Compound, Space group, measured, Method, Cell length a [Å], Density [g/cm³], Average distance from each atom to its closest neighbor [Å], Closest atom–atom distance [Å]
Pd, Fm-3m, "a = 3.891 Å, density = 12.02 g/cm³ (cubic, 293 K)", PBE, 3.939, 11.57, 2.785, 2.785